First-principles data

orthorhombic ordered Ta₁.₅Nb₀.₅O₅ (Pmm2, #25), +1% biaxial strain parallel to (001) | GGA-PBE | cell length a: 3.896 Å | lattice parameter b: 7.495 Å | lattice parameter c: 6.197 Å | crystal density: 7.302 g cm⁻³ | mean nearest-neighbour distance: 1.950 Å | shortest bond length from Ta to its first coordination sphere: 1.935 Å
ZrMoN2 (C2/m) | GGA-PBE | calculated band-gap energy: 0.00 eV
orthorhombic TiIr₂NbO₈ (Imm2, #44) | LDA | ΔHf: -2.28 eV/atom
V3Sb2Se3 (P-62m), -1.2% uniaxial strain along [0001] | LDA | average DOS within approximately ±0.2 eV of the Fermi level: 0.784 states/eV per atom | spin polarization ratio near the Fermi energy: 51.70 % | maximum local spin moment: 1.467 μB
tetragonal PbTi₂SnO₆ (P4/mmm, #123), at a pressure of 3 GPa | r²SCAN | cell length a: 3.906 Å | lattice parameter c: 7.811 Å | crystal density: 7.214 g cm⁻³ | mean nearest-neighbour distance: 2.111 Å | shortest bond length from O to its first coordination sphere: 1.942 Å | largest O–ligand distance in the first coordination shell: 1.963 Å
Zn4SeTe3 (R3m) | Stillinger-Weber (force field) | elastic stiffness constant C44: 23.62 GPa
FeCo2Ni (Cmmm), -1.5% biaxial strain in the (001) plane, other dimensions held | MACE-MPA-0 (machine-learned potential) | strain energy: 6.637 meV per atom | half-trace of the in-plane stress tensor (compression negative): -6.679 GPa
tetragonal Sr₂HfRuO₆ (I4/m, #87) | r²SCAN+rVV10 | average DOS within approximately ±0.2 eV of the Fermi level: 0.286 states/eV per atom | spin polarization ratio near the Fermi energy: -100 % | maximum local spin moment: 1.479 μB
rhombohedral LiFe₂Al₃O₈ (R3m, #160) | r²SCAN | maximum local spin moment: 4.050 μB
rhombohedral MgZrSb₂ (R-3m, #166) | LDA | volume per atom: 24.5 Å^3/atom
TaNb2VO10 (Pm) | TPSS | calculated Eg^dir: 1.814 eV
rhombohedral AuAlCl₄ (R-3m, #166) | PBE+D3(BJ) | ΔHf: -0.56 eV/atom
beta-manganese dioxide | vdW-DF (remark: not the ground state) | calculated band-gap energy: 0.00 eV; vs experimental value: band gap 0.26 eV (powder)
monoclinic Ba₂BiTaO₆ (C2/m, #12), +0.5% biaxial strain parallel to (001) | PET-OMAD-S (machine-learned potential) | volume per atom: 15.6 Å^3/atom
orthorhombic HoRhCoIn₄ (Pnma, #62) | GGA-PBE | cell length a: 18.08 Å | lattice parameter b: 4.432 Å | lattice parameter c: 7.211 Å
CdI2-type platinum diselenide, -3% biaxial strain parallel to (0001) | PBE+D3(BJ) | average DOS within approximately ±0.2 eV of the Fermi level: 0.246 states/eV per atom | ⟨vF⟩: 4.423 10⁵ m/s | strain energy: 22.01 meV per atom | half-trace of the in-plane stress tensor (compression negative): -5.854 GPa